First-principles data

- Ru3Cu2NiAl6 [Cmmm], -1.2% uniaxial strain along [010]: DFT (PBEsol) cell volume per atom 12.8 Å3/atom
- Hf$_{2}$Nb$_{2}$Mo$_{2}$C$_{5}$ [Cm, monoclinic], +1.6% isotropic strain within the (001) plane: DFT (PBEsol) cell volume per atom 12.3 Å3/atom
- K2W3O9 [P-3m1], -0.5% uniaxial strain along [11-20]: DFT (PBEsol) cell volume per atom 12.5 Å3/atom
- GaAlSb$_{2}$ [R3m, rhombohedral], +1% isotropic strain within the (0001) plane: PET-MAD-S 1.6 (machine-learned potential) cell volume per atom 29.7 Å3/atom
- In$_{5}$Ga$_{3}$Te$_{8}$ [C2, monoclinic]: SevenNet-l3i5 (machine-learned potential) cell volume per atom 33.1 Å3/atom
- BiSeBr [Pnma, orthorhombic], -1.6% axial strain in the [100] direction: DFT-LDA cell volume per atom 28.4 Å3/atom
- TaO$_{2}$Br [P4/mmm, tetragonal]: DFT (PBEsol) cell volume per atom 19.5 Å3/atom
- 3R-WS2 [R3m], -2% biaxial strain in the (10-10) plane: PBE+D3(BJ) cell volume per atom 16.8 Å3/atom; vs experimental value: unstrained WS2 (R3m): volume 17.74 Å³/atom (diffraction)
- Cu2HgSnS4 [I-4]: SevenNet-0 (machine-learned potential) cell volume per atom 22.0 Å3/atom
- Ta$_{5}$TiC$_{6}$ [C2/m, monoclinic], +1.5% isotropic strain within the (001) plane: PET-MAD-S 1.6 (machine-learned potential) cell volume per atom 11.1 Å3/atom
- diamond cubic Sn: PBE+SOC cell volume per atom 37.4 Å3/atom; vs experimental value: volume 34.19 Å³/atom (diffraction)
- low quartz (SiO$_{2}$), -2% isotropic strain within the (0001) plane: DFT-LDA cell volume per atom 11.4 Å3/atom; vs experimental value: unstrained SiO2 (P3121): volume 12.56 Å³/atom (diffraction)
- SiSn [P3m1], +2% biaxial strain in the (11-20) plane: DFT (PBEsol) cell volume per atom 27.5 Å3/atom
- Si$_{2}$CGe [R3m, rhombohedral], +1.5% isotropic strain within the (0001) plane: DFT (PBEsol) cell volume per atom 16.4 Å3/atom
- Ti$_{2}$TaCu$_{6}$Pt$_{3}$ [Pmm2, orthorhombic]: PET-OMat-S (machine-learned potential) cell volume per atom 14.1 Å3/atom
- ZrVMn [Imma, orthorhombic]: DFT (PBE) cell volume per atom 15.4 Å3/atom
- CoAg$_{2}$Al$_{3}$ [P3m1, trigonal], nonmagnetic calculation: DFT (PBEsol) cell volume per atom 14.9 Å3/atom
- TiCu [P$\bar{6}$m2, hexagonal]: vdW-DF-cx cell volume per atom 13.9 Å3/atom; vs experimental value: TiCu (P4/mmm): volume 14.08 Å³/atom (diffraction)
- MgZnO$_{2}$ [Cm, monoclinic], -3% axial strain in the [100] direction: PET-MAD-S 1.6 (machine-learned potential) cell volume per atom 11.7 Å3/atom
- InAlPSb [P3m1, trigonal], -3% isotropic strain within the (11$\bar{2}$0) plane: rev-vdW-DF2 cell volume per atom 27.0 Å3/atom
- Pb$_{3}$Sn$_{2}$S$_{2}$Se$_{3}$ [R3m, rhombohedral], -1.5% isotropic strain within the (001) plane: MACE-MPA-0 (machine-learned potential) cell volume per atom 27.7 Å3/atom
- NaCrWS$_{4}$ [P2/m, monoclinic]: MACE-MPA-0 (machine-learned potential) cell volume per atom 20.2 Å3/atom
- ThAu2 [P6/mmm], at 4.5 GPa: SevenNet-0 (machine-learned potential) cell volume per atom 22.0 Å3/atom; vs experimental value: ThAu2 (P6/mmm) at ambient pressure: volume 22.06 Å³/atom (diffraction)
- 3R-NbS$_{2}$: PBE+D3(BJ) cell volume per atom 18.5 Å3/atom